Computed values

Crystal & Space group & System & Method & Remark & Result & expt. \\
\hline
AgAl & P3m1 & - & LDA & - & calculated band gap 0.00 eV & - \\
tetragonal TiZrCaSrO₆ & P4̄2c, #112 & +2% axial strain in the [001] direction & LDA & - & lattice constant a 5.432 Å; lattice constant c 8.206 Å; density 4.975 g/cm³; mean distance to the nearest neighbour 2.076 Å; shortest distance from O to its first shell of neighbours 1.922 Å; longest distance from O to its first shell of neighbours 2.054 Å & - \\
trigonal AlGaN₂ & P3m1, #156 & - & GGA-PBEsol & - & hole mass (harmonic mean over directions) 0.678 m_e & - \\
ZrMoN2 & P-3m1 & - & optB86b-vdW & - & density of states within about 0.2 eV of the Fermi level 0.325 states/eV per atom & - \\
monoclinic SnGeSe₂ & Cm, #8 & - & MACE-MPA-0 (machine-learned potential) & doubtful; without LO-TO splitting & highest zone-center phonon 149 cm-1 & - \\
tetragonal Ti₂YCsO₆ & P4/mmm, #123 & - & RPBE & - & calculated smallest direct gap 1.811 eV & - \\
monoclinic SnCuO₂ & Pm, #6 & - & LDA & doubtful: it includes the strain energy of another functional's geometry & formation energy -0.99 eV/atom & - \\
ilmenite-type zinc metagermanate & - & - & GGA-PBEsol & - & volume 9.9 Å³/atom & - \\
cubic LaCaAgTeO₆ & F4̄3m, #216 & - & MACE-MPA-0 (machine-learned potential) & - & lowest optical phonon at the zone centre (negative if imaginary) -257.3 cm⁻¹ & - \\
rutile germania & P4₂/mnm, #136 & -0.5% (001) biaxial strain & rigid-ion Morse (force field) & - & volume 9.3 Å³/atom & unstrained GeO2 (P42/mnm): volume 9.22 Å³/atom (diffraction) \\
ZnSnSe₂ & - & two-dimensional (2D) nanosheet & r²SCAN & - & hole mass (harmonic mean over directions) 0.769 m_e & - \\
hexagonal diamond Si & P63/mmc & +1.2% uniaxial strain along [1-100] & modified Tersoff (force field) & - & volume 20.2 Å³/atom & unstrained Si (Fd-3m): volume 20.02 Å³/atom (diffraction) \\